Calculated properties

Na4HfMo4O16 [I41/a, tetragonal] | r2SCAN meta-GGA | average volume per atom: 14 A^3/atom
sodium triborate [I-42d, tetragonal] | r2SCAN meta-GGA | ion-clamped dielectric constant: 2.03
KBaCoH6 [F-43m, cubic] | r2SCAN meta-GGA | total (electronic + ionic) dielectric constant: 8
MgTa2O6 [P42/mnm] | r2SCAN meta-GGA | mass density: 7.81 g/cm³ | E_coh: 6.99 eV per atom
NH4F [P63mc] | the Bethe-Salpeter equation for an X-ray absorption spectrum (on r2SCAN's bands) | σ_abs at the first N K-edge XAS peak (BSE): 5.644 Mb
K2CrAs [Cmcm, orthorhombic] | r2SCAN+rVV10 | electron density-of-states effective mass: 4.37 mₑ | electron effective mass in the lightest direction: 1.46 mₑ | electron effective mass in the heaviest direction: 2.67 mₑ | splitting between the lowest and next conduction bands at the conduction band minimum: 0.00 eV | DOS effective mass m_d* for holes: 4.46 mₑ | smallest principal effective mass of holes: 1.50 mₑ
Y2Th5O13 [R3m, rhombohedral] | HSE06 hybrid DFT | theoretical electronic band gap: 3.9 eV
Cs2Nb3Sn5I [R-3m] | r2SCAN meta-GGA | transport spin polarisation P_t (negative for minority spin): 0.0 % | maximum directional plasma frequency ω_p,max: 3.90 eV | electron mean free path–resistivity product λρ_0: 31.1 10⁻¹⁶ Ω m² | ρλ along the best axis: 20.7 10⁻¹⁶ Ω m² | root-mean-square Fermi speed ⟨v_F²⟩^(1/2): 6.20 10⁵ m/s
Ba2AsI [R-3m] | AMSET (r2SCAN's bands fitted to HSE06's, with spin-orbit coupling) | AMSET carrier mobility at an n-type doping level of 10¹⁹ cm⁻³ and T = 300 K: 61 cm2/V·s | Fröhlich scattering rate for electrons in the pristine material at 300 K: 167.6 per ps | ratio of POP to total scattering rate for electrons in the pristine crystal at T = 300 K: 98 %
RbNaTe [P-62m, hexagonal] | G0W0 from r2SCAN (with r2SCAN's spin-orbit coupling added) | smallest direct bandgap in single-shot GW (G₀W₀) with spin–orbit effects: 3.19 eV | lowest direct bandgap relative to the fundamental bandgap (one-shot GW with spin-orbit interaction): 0.00 eV
BaGaSnH [P3m1] | r2SCAN meta-GGA | average volume per atom: 24 A^3/atom
rock-salt scandium arsenide | PBEsol, Reuss's bound at 300 K | PBEsol Reuss bulk modulus K_R at 300 K: 89 GPa
germanium selenide [Cmc21, orthorhombic] | r2SCAN+rVV10 | average volume per atom: 23 A^3/atom; vs measured: GeSe (Pnma): volume = 22.91 Å³/atom (diffraction)
NaPb2LaSe4 [I4/mmm, tetragonal] | a calculation of effective masses (r2SCAN on HSE06's structure, without spin-orbit coupling) | avg. m_h*: 0.21 mₑ | electron density-of-states effective mass: 0.39 mₑ | electron effective mass in the lightest direction: 0.14 mₑ | electron effective mass in the heaviest direction: 0.88 mₑ | splitting between the lowest and next conduction bands at the conduction band minimum: 0.32 eV | DOS effective mass m_d* for holes: 0.34 mₑ
Sr4As2O [I4/mmm, tetragonal] | r2SCAN+rVV10 | average volume per atom: 27 A^3/atom
Rb2KSbO3 [P213, cubic], temperature: 300 | Boltzmann equation in PET-MAD, on a structure that the potential relaxed and DFT didn't | mean phonon thermal conductivity κ_ph at 300 K from the Peierls-Boltzmann equation with a learned interatomic potential: 0.59 W m⁻¹ K⁻¹ | largest eigenvalue of the κ_l tensor at 300 K (MLIP + BTE): 0.59 W m⁻¹ K⁻¹ | lattice thermal conductivity along the least conductive direction at 300 K (BTE, machine-learned potential): 0.59 W m⁻¹ K⁻¹ | max-to-min anisotropy ratio of the phonon thermal conductivity at 300 K from BTE calculations with a machine-learned force field: 1.00 | mean phonon thermal conductivity κ_ph at 300 K for isotopically pure material (Boltzmann transport, machine-learned force field): 0.59 W m⁻¹ K⁻¹ | mean relative phonon linewidth at 300 K (BTE, machine-learning potential): 6.2 %
IrSeBr [Pmmn] | r2SCAN+rVV10 | mass density: 8.37 g/cm³ | energy relative to competing phases: 41 meV/atom | E_coh: 4.26 eV per atom
NaLi4La3 [P4/mmm, tetragonal] | r2SCAN meta-GGA | magnetic moment per atom: 0.0 μB per atom
CsIn4SbAs [I-4m2, tetragonal], spin-unpolarized | r2SCAN meta-GGA | E_f: -0.3 eV per atom
Sr3Mg5Hg6Te2 [R-3m] | r2SCAN+rVV10 | magnetic moment per atom: 0.0 μB per atom
Ni3Zn5 [Cmmm, orthorhombic] | r2SCAN meta-GGA | line resistivity at 8 nm linewidth and 300 K (square cross-section, r2SCAN): 16.3 uOhm cm
BaAg2Bi2 [P21/m, monoclinic] | r2SCAN+rVV10 | E_f: -0.5 eV per atom
Cs2MnGeCl6 [Amm2] | HSE06+D3 | max. atomic moment: 4.45 μ_B | net magnetization: 0.00 T | E(lowest non-FM order) − E(FM): -26 meV per magnetic atom
Nb6GeSb [Pm-3, cubic], (111) surface plane | r2SCAN meta-GGA | surface energy γ: 2.0 J/m^2